Simulation summary

At the HSEsol level, AlN (+1.5% shear strain between [1-100] and [11-20]) shows a computed smallest direct gap of 5.574 eV and a harmonic mean of the directional hole effective masses of 0.669 m_e. In experiments on unstrained AlN (P63mc), the band gap is 6.28 eV.
At the LDA level, Ba2CoLiN in P4/mmm shows a mean density of states in a window of roughly ±0.2 eV centred on EF of 0.550 states/eV per atom.
At the LDA level, zinc-blende CdS shows a mean atomic volume of 23.6 Å³ per atom. In experiments on CdS (F-43m), the volume is 24.81 Å³/atom (diffraction).
According to PBEsol, SbB2NAs2 in Imm2 has a computed band gap Eg of 0.00 eV.
According to r²SCAN, Be2Ge in Fm-3m has a density ρ of 3.909 g/cc, a nearest-neighbor distance averaged over all atoms of 2.321 Å, a length of lattice vector a of 5.360 Å and an average of the 4 shortest interatomic distances from the Be site of 2.321 Å.
According to HSE06, K2ThCu2S4 in C2/m has a computed smallest direct gap of 2.104 eV. As measured, it has a band gap of 2.17 eV (optical measurement).
According to r²SCAN, TiNiGe in P-62m (at 10 GPa) has a length of lattice vector a of 6.100 Å, a lattice parameter c of 3.637 Å, a density ρ of 7.617 g/cc, a nearest-neighbor distance averaged over all atoms of 2.419 Å, a shortest Ni nearest-neighbour distance of 2.336 Å and a longest center-to-vertex distance in the Ni coordination polyhedron of 2.892 Å. Experimentally, TiNiGe (NiTiSi type, Pnma) at ambient pressure has a density of 7.11 g/cm³ (293 K, X-ray density, X-ray diffraction).
According to PBEsol, Hg6TeS5 in P31m has a lowest zone-centre optic mode frequency (negative when imaginary) of 22.22 1/cm.
According to PBEsol, Zr3AlN in Cmcm (+2% uniaxial strain along [010]) has a mean density of states in a window of roughly ±0.2 eV centred on EF of 0.642 states/eV per atom, a strain energy of 3.295 meV per atom and an applied uniaxial stress (σ > 0 for tension) of 3.017 GPa.
At the PBEsol+DMFT level, MnFe2Al4 in R-3m shows a largest persistent d-electron local moment in the paramagnet of 2.919 μB and a maximum equal-time d-shell moment of 3.181 μB.
According to r²SCAN, Mo12IrPt3 in Fm-3 has a mean density of states in a window of roughly ±0.4 eV centred on EF of 1.004 states/eV per atom.
According to TASK, Ga6AlN6As in R3m (at 2 GPa) has a mean density of states in a window of roughly ±0.4 eV centred on EF of 0.120 states/eV per atom.
At the PET-OMAD-S+D3(BJ) (machine-learned potential) level, Al4GaN5 in I-4m2 shows a Voigt–Reuss–Hill shear modulus of 111.7 GPa, an E_Hill of 282.2 GPa, an elastic modulus C11 of 380.8 GPa, an elastic modulus C12 of 60.28 GPa, an elastic modulus C13 of 156.4 GPa and an elastic modulus C33 of 282.6 GPa.
At the PET-OMat-S (machine-learned potential) level, In4NAsSb2 in P3m1 shows a lowest zone-centre optic mode frequency (negative when imaginary) of 21.71 1/cm.
According to r²SCAN, Sr2Fe2O5 in Pbcm (-0.8% uniaxial strain along [010]) has a mean atomic volume of 13.4 Å³ per atom. In the lab, unstrained Sr2Fe2O5 (Ima2) shows a volume of 13.57 Å³/atom (diffraction).
At the PBEsol level, Sn2Pb2GeSTe4 in Imm2 (+1% biaxial strain in the (001) plane) (remark: doubtful) shows a me* of 0.19 m_e.
According to MS-B86bl, ordered Rh5Sn0.5Ge2.5 in Pm (+3% biaxial strain in the (001) plane) has a computed band gap Eg of 0.00 eV.
According to CHGNet 0.3.0+D3(BJ) (machine-learned potential), CHBr3 in P6_3 (at 8 GPa) has a mean atomic volume of 17.1 Å³ per atom.
At the HSEsol level, Pd3Cu2In2 in R-3m shows a computed band gap Eg of 0.00 eV.
According to v2-sregTM, V5Mn4Cu in P4/mmm (at 9 GPa) has a computed band gap Eg of 0.00 eV.
At the WC level, HgMgSeTe in P-4m2 (remark: doubtful: it includes the strain energy of another functional's geometry) shows an E_form of -0.59 eV per atom.
According to r²SCAN, ScCoTiSi2 in C2/m has a mean atomic volume of 14.8 Å³ per atom.
According to PBEsol, La2CuN3 in Immm (remark: without LO-TO splitting) has a highest-frequency Γ mode without LO–TO splitting of 528 1/cm.
According to MGGAC, cubic Hf3N4 in I-43d (-1.2% uniaxial strain along [111]) has a harmonic mean of the directional hole effective masses of 0.532 m_e.